At the LDA level, the ZrTiC2 (11-20) surface in R-3m, no. 166 (film thickness 9.6 Å) shows a work function of 3.39 eV. According to PBEsol, the HfTiSi4 (110) surface in F222, no. 22 (film thickness 4.2 Å) has a work function of 3.65 eV. According to r2SCAN, a (110) film of RuIrSi2 (about 15 Å thick, with Co for the outermost Ru) has a work function of 4.91 eV. At the r2SCAN level, the NiAg2Al3 (110) surface in P4/mmm, no. 123 (film thickness 6.3 Å) shows a work function of 4.57 eV. At the optB88-vdW level, the TaNbAsP (100) surface in Imm2, no. 44 (film thickness 10.1 Å) shows a work function of 4.94 eV. At the PBE level, the (11-20) surface of CrMnTe2 in R3m (4.4 Å film) shows a work function of 4.54 eV. According to PBE, As on the S site in a sheet of WSSe (substituted fraction x = 1/12) (remark: doubtful) has a work function of 5.07 eV. According to r2SCAN, the (110) surface of Mo6C5 in C2/m (4.4 Å film) has a work function of 3.93 eV. According to PBEsol, the HfWFe2 (110) surface in P4/mmm, no. 123 (film thickness 8.5 Å) (remark: doubtful) has a work function of 4.33 eV. At the PBEsol level, a (110) film of InTe (thickness ~13 Å, Hg replacing the outermost In atoms) shows a work function of 4.58 eV. At the PBEsol level, the (100) surface of Sc3Ga2N5 in C2/m (4.5 Å film) shows a work function of 3.71 eV. According to PBE, the (010) surface of Pt3S2Se4 in C2/m (5.6 Å film) (remark: doubtful) has a work function of 5.43 eV. At the PBEsol level, the (11-20) surface of NiAg in P-6m2 (8.1 Å film) shows a work function of 4.37 eV. At the PBEsol level, the Nb (110) surface in Im-3m, no. 229 (film thickness 9.4 Å) shows a work function of 4.61 eV. Experiment gives it a work function of 4.63 eV ((110) face). At the PBE level, the (11-20) surface of SnGeSb2 in R3m (9.7 Å film) shows a work function of 4.45 eV. According to PBE, the PdNiSi2 (010) surface in Pmc2_1, no. 26 (film thickness 11.7 Å) has a work function of 4.26 eV.